First-principles data

| Compound | Space group | Case | Method | Remark | Result | measured |
|---|---|---|---|---|---|---|
| (10-10)-oriented Pb2MgS2Se surface | P-3m1 | 14.0 Å slab | HSE06 | - | calculated smallest direct gap 1.606 eV | - |
| (010)-oriented HgTl2Se2 surface | Pbam | 5.7 Å slab | HSE06 | - | calculated smallest direct gap 2.112 eV | - |
| SnTi2Hf2S10 | C2/m | - | HSE06+D3(BJ) | - | calculated smallest direct gap 1.518 eV; hole mass (harmonic mean over directions) 0.752 m_e | - |
| (001)-oriented CoPTe surface | P213 | 8.6 Å slab | PBEsol | doubtful: the gap is so narrow that the bands may be crossed or inverted | calculated smallest direct gap 0.160 eV | - |
| TiIrO4 | I41md | (110) surface, 9.3 Å film | HSE06 | - | calculated smallest direct gap 0.492 eV | - |
| Rb2ZrCl2I4 | C2/m | (001) surface, 6.4 Å film | MS0 | - | calculated smallest direct gap 2.433 eV | - |
| (100)-oriented melilite-type Y2Be2SiO7 surface | - | 10.9 Å slab | HISS | - | calculated smallest direct gap 6.269 eV | - |
| (010)-oriented CdPb2SeTe2 surface | Imm2 | 12.4 Å slab | HISS+SOC | - | calculated smallest direct gap 0.637 eV | - |
| ordered Mg0.5Hg0.5S | Cm | - | SCAN+rVV10 | - | calculated smallest direct gap 1.358 eV | - |
| (100)-oriented ordered Ga0.2Al0.8As0.4Sb0.6 surface | I-4m2 | 8.4 Å slab | HSE06 | - | calculated smallest direct gap 1.495 eV | - |
| distrontium diphosphate | C2/m | - | HSE06 | - | calculated smallest direct gap 6.992 eV | - |
| (100)-oriented ordered Zr0.5Ti0.5O2 surface | P-421m | 9.4 Å slab | HSE06 | - | calculated smallest direct gap 4.603 eV | bulk Zr0.5Ti0.5O2 (alloy, Pbcn): band gap 3.65 eV (diffuse reflectance at room temperature) |
| (11-20)-oriented ordered Mg0.4Cd0.6Te surface | R3m | 9.2 Å slab | PBEsol+D3 | - | calculated smallest direct gap 1.925 eV | Mg0.4Cd0.6Te (alloy, F-43m): band gap 2.35 eV (film, 5 K) |
| (100)-oriented Ga2CuAsTe2 surface | I-4m2 | 8.3 Å slab | HSE06 | - | calculated smallest direct gap 0.701 eV | - |
| NbSe2IBr | P-1 | sheet, 2 layers | HSE06+D3(BJ) | - | calculated smallest direct gap 1.954 eV | - |
| (11-20)-oriented AlCaAsO surface | P63mc | 5.8 Å slab | LDA | - | calculated smallest direct gap 1.661 eV | - |
| (100)-oriented germanium disulphide surface | Fdd2 | 11.9 Å slab | N12-SX | doubtful: the cells may differ in a second way, such as a distortion that only some of them made, so their differences needn't come from the stated change | calculated smallest direct gap 2.866 eV | - |
| Y2GeCl2 | P-3m1 | two-dimensional structure, 1 monolayer | r2SCAN+D3(BJ) | - | calculated smallest direct gap 0.812 eV | - |
| (010)-oriented Zn2MgTe3 surface | Cc | 19.8 Å slab | optPBE-vdW | - | calculated smallest direct gap 1.702 eV | - |
| Ag2GeS3 | Imm2 | (100) surface, 3.8 Å film | HSE06 | - | calculated smallest direct gap 2.919 eV | bulk Ag2GeS3 (Cmc21): smallest direct gap 2.13 eV (powder, UV-vis diffuse reflectance) |
| (110)-oriented SnInI3 surface | C2/m | 4.3 Å slab | HSE06 | - | calculated smallest direct gap 3.206 eV | - |
| GaZnAgSe3 | Cm | - | HSE06 | - | calculated smallest direct gap 1.096 eV | - |
| ZnTe | P6422 | - | mBEEF | - | calculated smallest direct gap 0.814 eV | ZnTe (cubic, F-43m): band gap 2.26 eV (300 K) |
| (11-20)-oriented ordered Mg0.2Cd0.8Te surface | R3m | 6.9 Å slab | HISS | - | calculated smallest direct gap 2.718 eV | - |